Crystal	Symmetry	System	Theory	Remark	Result	experiment
Sc3CAs	Cmcm	-	HSEsol	-	near-Fermi-level density of states (DOS, window half-width ≈ 0.4 eV) 0.478 states/eV per atom	-
Sn2HgS3	I4/mmm	(100) surface, 7.9 Å film	r2SCAN+SOC	doubtful: it includes the strain energy of another functional's geometry	surface formation energy 0.02 J/m²	-
GaAlP₂(001)	P2/m, no. 10	thickness t = 19.4 Å	HSE06 hybrid DFT	-	average nearest-neighbour interatomic distance 2.316 Å; slab thickness between the outermost nuclei 18.14 Å; shortest nearest-neighbor distance 2.194 Å	-
Sc₂TiRu₃Si₃	Cm, no. 8	As_Si defect (next to 3 Ru, 4 Sc and 2 Ti), substituted fraction x = 1/9	HISS+SOC	-	near-Fermi-level density of states (DOS, window half-width ≈ 0.4 eV) 0.232 states/eV per atom	-
GdCuOSe(100)	P4/nmm, no. 129	thickness t = 5.8 Å	r2SCAN meta-GGA	doubtful: it includes the strain energy of another functional's geometry	surface formation energy 1.01 J/m²	-
Y₄Ag(101)	I4/mmm, no. 139	thickness t = 6.9 Å	DFT (PBEsol)	-	work function 2.91 eV	-
calcium metavanadate	C2/m, no. 12	Sn_V defect, substituted fraction x = 1/6	DFT (PBEsol)	-	net μ_spin per cell 1 μ_B; maximum spin magnetic moment on a single atom 0.663 μ_B	-
ZnCrPO5	P-1	neutral Zn vacancy, 32-atom cell	r2SCAN+rVV10	-	net μ_spin per cell 0.001 μ_B; maximum spin magnetic moment on a single atom 2.427 μ_B	-
Nb2TiMoC4	I-4m2	-	r2SCAN meta-GGA	-	cell parameter a 4.414 Å; lattice constant c 8.814 Å	-
Zr₆PdIn	Pm-3, no. 200	-	MS-PBEl	-	near-Fermi-level density of states (DOS, window half-width ≈ 0.4 eV) 1.051 states/eV per atom	-
CsNaC₂	Pbcm, no. 57	Hᵢ⁰ defect, 32-site supercell	optB86b-vdW	doubtful: the moment doesn't fit the electron count, so bands are partly filled on this k-mesh	net μ_spin per cell 0.884 μ_B; maximum spin magnetic moment on a single atom 0.075 μ_B	-
Ti₄AuAsN₂	P-6m2, no. 187	-	DFT (PBEsol)	-	near-Fermi-level density of states (DOS, window half-width ≈ 0.2 eV) 0.473 states/eV per atom; VRH shear modulus G 83.36 GPa; Young's modulus (Voigt–Reuss–Hill average) 218.6 GPa; C11 283.9 GPa; C12 139.5 GPa; C13 138.5 GPa	-
Fe4CoAl5	P4/mmm	neutral Al vacancy (site 2 of 3), 40-atom cell	r2SCAN meta-GGA	-	average outward displacement of the defect's nearest neighbors -0.142 Å; maximum host-atom displacement 0.264 Å	-
Hf₂CrN₃	Immm, no. 71	-	N12	doubtful: it includes the strain energy of another functional's geometry	ΔH_f -1.22 eV/atom	-
RuNi(11-20)	P3m1, no. 156	thickness t = 5.2 Å	HSE06 hybrid DFT	-	near-Fermi-level density of states (DOS, window half-width ≈ 0.2 eV) 0.387 states/eV per atom; spin polarization near the Fermi level -11.14 %; maximum spin magnetic moment on a single atom 2.099 μ_B	-
AuHgS	C2/m, no. 12	-	DFT (PBEsol)	-	VRH shear modulus G 5.93 GPa; Young's modulus (Voigt–Reuss–Hill average) 16.84 GPa; VRH Poisson's ratio 0.421; aggregate compressional wave velocity V_P 2.083 km/s; transverse wave speed c_T in a polycrystalline solid 0.769 km/s; elastic Debye temperature θ_D 90.43 K	-
Fe₆CoNi	P4/mmm, no. 123	-	MACE-MPA-0 (machine-learned potential)	-	enthalpy of mixing ΔH_mix from the Fm-3m end members Fe₃Co and Fe₃Ni 3.519 meV per atom	-
Hf₂Zr₂TaNb₃Sn₄	C2, no. 5	-	PET-OMat-S (machine-learned potential)	-	ΔH_f -0.33 eV/atom	-
In₅P₂As₃	I-4m2, no. 119	-	HSE06 hybrid DFT	-	volume 27.3 Å^3/atom	-
Ca₂HFCl₂	P-4m2, no. 115	-	SevenNet-0+D3(BJ) (machine-learned potential)	-	bulk modulus K 58 GPa	-
zinc-blende gallium phosphide	-	Br_P defect, substituted fraction x = 1/16	HSE06 hybrid DFT	-	theoretical widest band gap in the vicinity of the Fermi level 1.635 eV; theoretical ε(lowest unoccupied) − ε(highest occupied) 0.000 eV	undoped GaP (F-43m): band gap = 2.35 eV (an indirect gap, at 1.3 K)
Nb4RhPt3	P4/mmm	-	vdW-DF3-opt1	-	near-Fermi-level density of states (DOS, window half-width ≈ 0.4 eV) 0.731 states/eV per atom	-
KCuTe	-	(11-20) slab, slab thickness of about 11 Å, indexed in the ordered cell, K atoms nearest the surface replaced with Cs	HSE06 hybrid DFT	-	theoretical E_g^dir 2.290 eV	-
PdNi₂Se₂	C2/m, no. 12	V_Pd⁰ defect (site 1 of 3), supercell size: 40 atoms, reference: pure elements	PET-OMat-S (machine-learned potential)	-	ΔE_f 0.40 eV	-